LAK gives manganese fluorotitanate in No. 225 (-1% uniaxial strain along [111]) a maximum local spin moment of 4.613 μB.
N12-SX gives In2TaNbO8 in No. 3 (-0.75% biaxial strain in the (010) plane) a calculated min. direct gap of 5.345 eV.
PBEsol predicts that Ba2HfS2Te2 in No. 139 has a bulk modulus K of 51 GPa.
GFN1-xTB (tight binding) predicts that Pb6CdSe7 in No. 139 has a minimum optical phonon frequency ω_min at the Γ point (imaginary modes negative) of 14.78 cm⁻¹.
PET-OMAD-S (machine-learned potential) predicts that CdMg2S2Se in No. 160 has an enthalpy of formation of -1.11 eV per atom.
TPSS predicts that TaPtS3Se in Pm has a density of states within about 0.4 eV of the Fermi energy of 0.390 states/eV per atom.
HISS gives CGe2Si2 in No. 160 a density of states within about 0.2 eV of the Fermi energy of 0.050 states/eV per atom.
N12 predicts that AgCd2AlSe4 in No. 121 has a C13 of 44.73 GPa, a C33 of 63.48 GPa, a C44 of 24.91 GPa, a Poisson's ratio (Voigt–Reuss–Hill average) of 0.345, a longitudinal wave velocity of the polycrystalline aggregate of 3.769 km s⁻¹ and an aggregate shear-wave velocity VS of 1.832 km s⁻¹.
PET-OMAD-S (machine-learned potential) gives KBaSeBr in No. 123 a volume of 35.0 A^3/atom.
optB88-vdW gives K3RbCl4 in No. 65 an enthalpy of formation of -2.47 eV per atom.
optPBE-vdW gives TiZnGe in No. 187 a density of states within about 0.2 eV of the Fermi energy of 0.780 states/eV per atom, a ⟨vF⟩ of 2.815 10⁵ m/s, an intraband plasma frequency ωp (isotropic average) of 3.736 eV, an in-plane Drude plasma frequency of 3.453 eV, a free-carrier plasma energy in the c direction of 4.245 eV and a ρ0λ averaged over transport directions of 12.80 10⁻¹⁶ Ω m².
PBEsol gives dilithium peroxide in No. 136 (at 12 GPa) (remark: without LO-TO splitting) a highest Γ-point phonon frequency of 892 cm⁻¹. Experimentally, LiO (P63/mmc) at ambient pressure has a highest zone-centre phonon of 788 cm⁻¹ (powder, Raman).
HSE06 gives InAl3P3As in No. 38 (at 1 GPa) a calculated min. direct gap of 1.780 eV.
HSE06 predicts that MgHg3ZnTe5 in No. 160 (+1.2% uniaxial strain along [11-20]) has a calculated min. direct gap of 0.496 eV.
r²SCAN gives RbTlIn2Cl4 in No. 10 (+1.2% biaxial strain in the (010) plane) (remark: without LO-TO splitting) a highest Γ-point phonon frequency of 147 cm⁻¹.
HSE06 gives AuCu in I41/amd an enthalpy of formation of -0.07 eV per atom. In the lab, AuCu (P4/mmm) shows a formation enthalpy of -17.99 kJ/mol (320 K, liquid tin solution calorimetry).